DFT results

When Cr3Si-type Mo3Si is calculated with MS2, the elastic stiffness coefficient c33 is 506 GPa, the elastic stiffness coefficient c44 is 120 GPa and the elastic stiffness coefficient c66 is 120 GPa. Experiment gives it a C44 of 130 GPa (single crystal, nanoindentation).
We ran LDA on AgGaTe2 [I-42d, no. 122] and found that its mean atomic volume is 28.8 Å³ per atom. Experimentally, it has a volume of 29.51 Å³/atom (diffraction).
We ran r2SCAN0 on Li2BeF4 [R-3] and found that its unit cell dimension a is 13.175 Å and its c-axis lattice parameter is 8.801 Å. Measurements on it find a = 13.281, c = 8.888 Å (X-ray diffraction).
We ran PET-MAD (a learned potential that was trained on r2SCAN), at its own relaxed structure and not DFT's on alpha-BeSO4 and found that its formation enthalpy is -1.99 eV atom⁻¹. Experiment gives it a formation enthalpy of -1201 kJ/mol (powder, 298.15 K, evaluated thermochemical table).
We ran PBE+D3 on YNi2B2C [I4/mmm, no. 139] and found that its bulk modulus B0 is 195 GPa. When it is measured, the bulk modulus is 200 GPa (298 K, compression under pressure).
When CsTi3Bi5 [P6/mmm] is calculated with PBEsol, the bulk modulus B0 is 28 GPa.
When YAG (Y3Al5O12) [Ia-3d, no. 230] is calculated with PBEsol, the mean atomic volume is 10.8 Å³ per atom. In the lab, it shows a volume of 10.82 Å³/atom (296 K, diffraction).
When Re3B [Cmcm, no. 63] is calculated with HSE06, the unit cell dimension a is 2.885 Å, the cell length b is 9.315 Å and the c-axis lattice parameter is 7.252 Å. Experiment gives Re3B (Cmcm) a = 2.89, b = 9.313, c = 7.258 Å (diffraction, on the paper's own axes).
When Bi12GeO20 [I23, no. 197] is calculated with r2SCAN+rVV10, the theoretical bandgap energy is 2.85 eV. When it is measured, the optical gap is 3.0 eV (absorption edge, approximate).
When Cs3Bi2Br9 perovskite (structure relaxed with r2SCAN+rVV10) is calculated with PBE0, the theoretical smallest valence-to-conduction band separation at the same k-point is 3.80 eV. As measured, it has an optical gap of 2.66 eV (powder, diffuse reflectance).
We ran rVV10 on zinc-blende AlAs [F-43m, no. 216] and found that its formation enthalpy is -0.50 eV atom⁻¹. Experiment gives AlAs (F-43m) a formation enthalpy of -120 kJ/mol, or -0.61 eV/atom (298 K, thermochemical tables).
When Cs2CdGe3Se8 [P2_12_12_1, no. 19] is calculated with optB86b-vdW, the theoretical smallest valence-to-conduction band separation at the same k-point is 1.31 eV. Measurements on it find a band gap of 2.49 eV (orthorhombic).
We ran PBE on cubic Na2WO4 and found that its high-frequency dielectric constant is 2.79.
When γ-CsPbI3 [Pnma, no. 62] is calculated with PBEsol, the formation enthalpy is -1.00 eV atom⁻¹. Experiment gives it a formation enthalpy of -538.9 kJ/mol, or -1.117 eV/atom (solution calorimetry in DMSO).
When Pd(IO3)2 [Pbca, no. 61] is calculated with RPBE (remark: it relaxed far from the starting structure), the unit cell dimension a is 6.930 Å, the cell length b is 7.248 Å and the c-axis lattice parameter is 15.259 Å. When it is measured, a = 5.839, b = 6.037, c = 15.071 Å (293 K, diffraction, on the paper's own axes).
We ran RPBE on hexagonal perovskite Ba3MgSb2O9 and found that its high-frequency dielectric constant is 3.95.
When Zr2InC MAX phase is calculated with revPBE, the mean atomic volume is 18.8 Å³ per atom.
We ran BEEF-vdW on Cr2N [P-31m, no. 162] and found that its unit cell dimension a is 4.804 Å and its c-axis lattice parameter is 4.515 Å. As measured, it has a = 4.818, c = 4.49 Å (hexagonal).
When Li2ZnGe [F-43m, no. 216] (single point on the r2SCAN geometry) is calculated with QSGW with the vertex, the theoretical bandgap energy is 0.44 eV.
When AgAsSe2 [R-3m] is calculated with RPBE, the formation enthalpy is 0.01 eV atom⁻¹. Experimentally, AgAsSe2 (phase not stated) has a formation enthalpy of -54.4 kJ/mol (298 K, EMF).
When C15 YIr2 [Fd-3m, no. 227] is calculated with r2SCAN+D4, the unit cell dimension a is 7.519 Å. In the lab, YIr2 (Fd-3m) shows a = 7.524 Å (diffraction).
When hexagonal MgB2 is calculated with RPBE (remark: the same as without the splitting, since it is a metal in RPBE), the highest phonon frequency as q → 0 including the nonanalytic term is 677 1/cm.
We ran DD-r2SCANH with spin-orbit coupling on Cs2AgSbCl6 double perovskite (structure relaxed with r2SCAN+rVV10) and found that its theoretical smallest valence-to-conduction band separation at the same k-point is 3.95 eV.
When alpha-BaZn2As2 [Pnma, no. 62] is calculated with vdW-DF2, the mean atomic volume is 26.4 Å³ per atom. Experimentally, it has a volume of 23.19 Å³/atom (diffraction).
When K2Sn2S5 [C2/c, no. 15] (structure relaxed with r2SCAN+rVV10) is calculated with r2SCANh, the theoretical bandgap energy is 2.45 eV. As measured, it has a band gap of 2.36 eV (monoclinic).
We ran HSEsol on MnI2 [P-3m1] and found that its m_spin(Mn) is 4.59 Bohr magnetons. Experimentally, it has an ordered moment of 4.6 μB (trigonal, for Mn, 1.3 K).
We ran vdW-DF-cx on MoF5 [C2/m] and found that its m_spin(Mo) is 0.43 Bohr magnetons.
We ran SCAN on hexagonal perovskite Ba5Ta4O15 and found that its formation enthalpy is -3.31 eV atom⁻¹.
When SbTeI [C2/m, no. 12] (structure relaxed with r2SCAN+rVV10) is calculated with r2SCANh, the theoretical bandgap energy is 1.31 eV. Experiment gives SbTeI (phase not stated) an optical gap of 1.28 eV (in the basal plane, E perpendicular to c).
We ran B3LYP on monoclinic TlGaSe2 [C2/c] (remark: it relaxed far from the starting structure) and found that its mean atomic volume is 31.8 Å³ per atom. In the lab, it shows a volume of 28.00 Å³/atom (diffraction).
We ran PBEsol on Cr5Ge3 [I4/mcm, no. 140] and found that its mean atomic volume is 12.3 Å³ per atom.
We ran rVV10 on A15 Nb3Sn and found that its magnetic moment per atom is 0.00 μB per atom.